First-principles data

AuCa$_2$N (space group Cmcm) by r²SCAN => ε$_2$ at 0.5 eV excluding the intraband (Drude) term 1.9, ε$_2$ at 0.75 eV excluding the intraband (Drude) term 0.83, ε$_2$ at 1 eV excluding the intraband (Drude) term 3.1, ε$_2$ at 1.25 eV excluding the intraband (Drude) term 6.6, ε$_2$ at 1.5 eV excluding the intraband (Drude) term 9.9, ε$_2$ at 2 eV excluding the intraband (Drude) term 18
BaDyFe$_4$O$_7$ (space group P2$_1$) by r2SCAN+U => electron effective mass 20.00 mₑ
RhAc2Cl (space group R-3m) by r2SCAN+rVV10 => product of resistivity and electron mean free path along the least favourable axis 565 ×10⁻¹⁶ Ω m²
Rb6O2Se (space group C2/m) by r2SCAN+rVV10 => n-type DOS effective mass 0.39 mₑ, N$_C$ (300 K) 6.2e+18 cm^-3, energy offset of the second conduction band from the first 1.51 eV, effective mass of a hole (m*$_h$) 7.1 mₑ, m$_{dh}$* 12 mₑ, VB effective density of states at 300 K 1e+21 cm^-3
Mg$_3$O$_7$Ti$_2$ (space group Cmc2$_1$) by r²SCAN => principal EFG component V$_{zz}$ at the Ti site -2.62 ×10²¹ V/m², electric field gradient asymmetry η at the titanium nucleus 0.89, unsigned quadrupole coupling constant (QCC) of Ti 15.6 MHz, highest Ti NQR frequency 3.06 MHz
In$_2$Pd$_3$Zr (space group P-3m1) by r²SCAN => ε$_2$ at 3 eV excluding the intraband (Drude) term 13, ε$_2$ at 5 eV excluding the intraband (Drude) term 9.6
Co4Ga3Al (space group P4/mmm) by r²SCAN => product of resistivity and electron mean free path along the least favourable axis 29.3 ×10⁻¹⁶ Ω m²
U3RhRb2O12 (space group R-3m) by r²SCAN => distance to the convex hull 75 meV/atom, E$_{coh}$ per atom 5.87 eV atom⁻¹, calculated density 6.15 g cm⁻³, formation energy per atom including spin-orbit coupling -2.724 eV atom⁻¹
BaBi$_3$Sb (space group P-1) by r2SCAN+rVV10 => density of states at the Fermi energy including spin-orbit interaction 0.44 per eV per atom
Ba$_3$Fe$_2$O$_9$Zr (space group P-3m1) by HSE06 => calculated bandgap energy 0.0 eV
Al$_2$IrSr (space group R-3m) by r²SCAN => elastic stiffness constant C$_{11}$ 218 GPa, elastic stiffness constant C$_{12}$ 64.4 GPa, elastic stiffness constant C$_{13}$ 14.5 GPa, elastic stiffness constant C$_{33}$ 115 GPa, elastic stiffness constant C$_{44}$ 23.2 GPa, elastic stiffness constant C$_{14}$ 17.4 GPa
Br$_8$Fe$_2$Pd (space group C2/m) by r2SCAN+U+rVV10 => average QTAIM atomic volume of Fe 12.5 Å3, average QTAIM atomic volume of Pd 18.4 Å3, average QTAIM atomic volume of Br 36.6 Å3
ordered Cd$_{0.25}$Zn$_{0.75}$O (space group P3m1) by r²SCAN => non-SOC r2SCAN band gap 0.59 eV; vs experiment: Cd0.25Zn0.75O (alloy, P63mc): band gap 2.46 eV (film, near-band-edge luminescence)
GaIrRuSi (space group F-43m) by r²SCAN => 4p orbital population per Ga atom (occupied states) 2.1, centroid of the occupied Ga 4p PDOS (E$_F$ = 0) -5.86 eV, 3p orbital population per Si atom (occupied states) 2.5, centroid of the occupied Si 3p PDOS (E$_F$ = 0) -6.00 eV
GaNb$_6$V (space group Pm-3) by r²SCAN => net spin moment 0.1 μB/atom
Ba$_4$I$_3$P (space group Cmmm) by r2SCAN+rVV10 => average QTAIM atomic volume of Ba 31.0 Å3, average QTAIM atomic volume of P 44.2 Å3, average QTAIM atomic volume of I 51.9 Å3
Fr4RhO4 (space group C2/m) by r2SCAN+rVV10 => m$_h$* normal to the bc plane 13 mₑ, hole effective mass along [001] 20 mₑ, effective mass of holes in the b direction 39 mₑ
CuIrRhTi (space group Pmmm) by r²SCAN => average QTAIM atomic volume of Ti 8.7 Å3, average QTAIM atomic volume of Rh 16.1 Å3, average QTAIM atomic volume of Ir 18.4 Å3, average QTAIM atomic volume of Cu 11.0 Å3
Fe2Ti2O7 (space group C2/m) by GW (G0W0 from r2SCAN) => calculated bandgap energy 3.2 eV; vs experiment: Fe2Ti2O7 (phase not stated): optical gap 2.5 eV
Au$_7$SnSr$_2$ (space group P-4m2) by r²SCAN => principal EFG component V$_{zz}$ at the Sr site 4.14 ×10²¹ V/m², electric field gradient asymmetry η at the strontium nucleus 0.19, unsigned quadrupole coupling constant (QCC) of Sr 30.5 MHz, highest Sr NQR frequency 5.07 MHz, principal EFG component V$_{zz}$ at the Sn site -14.3 ×10²¹ V/m², electric field gradient asymmetry η at the tin nucleus 0.00
In$_3$Ir$_2$RhY$_3$ (space group P-62m) by r²SCAN => orbital-resolved DOS at E$_F$ for Y 4d (eV⁻¹ per Y atom) 0.63, orbital-resolved DOS at E$_F$ for Rh 4d (eV⁻¹ per Rh atom) 0.52, orbital-resolved DOS at E$_F$ for Ir 5d (eV⁻¹ per Ir atom) 0.42, orbital-resolved DOS at E$_F$ for In 5s (eV⁻¹ per In atom) 0.042, orbital-resolved DOS at E$_F$ for In 5p (eV⁻¹ per In atom) 0.55
AlCuZr$_4$ (space group I422) by r²SCAN (remark: metallic, and in good metals electrons carry most of the heat) => bulk modulus divided by modulus of rigidity 3.56, compressional wave velocity 4.87 km/s, v$_t$ 2.20 km/s, Debye sound velocity v$_D$ 2.48 km/s, T$_D$ 272 K, minimum lattice thermal conductivity κ$_{min}$ 0.70 W m⁻¹ K⁻¹
HgO$_4$U (space group Cmmm) by r2SCAN+rVV10 => n-type DOS effective mass 7.5 mₑ, N$_C$ (300 K) 5.1e+20 cm^-3, energy offset of the second conduction band from the first 0.05 eV, effective mass of a hole (m*$_h$) 2.4 mₑ, m$_{dh}$* 4.8 mₑ, VB effective density of states at 300 K 2.7e+20 cm^-3
NASICON-type Hf$_2$KO$_{12}$P$_3$ by r²SCAN => distance to the convex hull 0.0 meV/atom, E$_{coh}$ per atom 6.21 eV atom⁻¹, calculated density 4.30 g cm⁻³, formation energy per atom including spin-orbit coupling -2.999 eV atom⁻¹; vs experiment: density 4.4 g/cm³ (single crystal, directly measured density)
LaRuZn2 (space group C2/c) by r²SCAN => ε$_2$ at 3 eV excluding the intraband (Drude) term 15, ε$_2$ at 5 eV excluding the intraband (Drude) term 8.1
Ce$_2$KSe$_6$Tl$_3$ (space group C2/m) by r2SCAN+rVV10 => formation enthalpy -1.3 eV atom⁻¹
AlBaCr$_2$O$_8$ (space group P1) by r2SCAN+U => average net Bader charge per Ba atom 1.68 e, average net Bader charge per Al atom 2.61 e, average net Bader charge per Cr atom 2.17 e, average net Bader charge per O atom -1.08 e
SnB5O7F3 (space group Cmc21) by r²SCAN => volume per atom 11 A^3/atom
ordered Hg$_{0.8}$Cd$_{0.2}$F$_2$ (space group I4/m) by r²SCAN => average net Bader charge per Hg atom 1.38 e, average net Bader charge per Cd atom 1.54 e, average net Bader charge per F atom -0.70 e
BCsGaHO$_9$P$_2$ (space group P2$_1$/c) by HSE06 => calculated minimum direct band gap 6.91 eV, calculated fundamental gap including spin–orbit effects 6.89 eV
Ga$_4$Ir$_3$RhSr$_2$ (space group P-4m2) by r²SCAN => volume-normalized absorption cross section of a small nanosphere in water (400–700 nm) 17 μm²/μm³, volume-normalized absorption cross section of a small nanosphere in water (700–1350 nm) 5.0 μm²/μm³
Cl$_6$GaHfLi (space group P-31c) by r2SCAN+rVV10 => formation enthalpy -1.9 eV atom⁻¹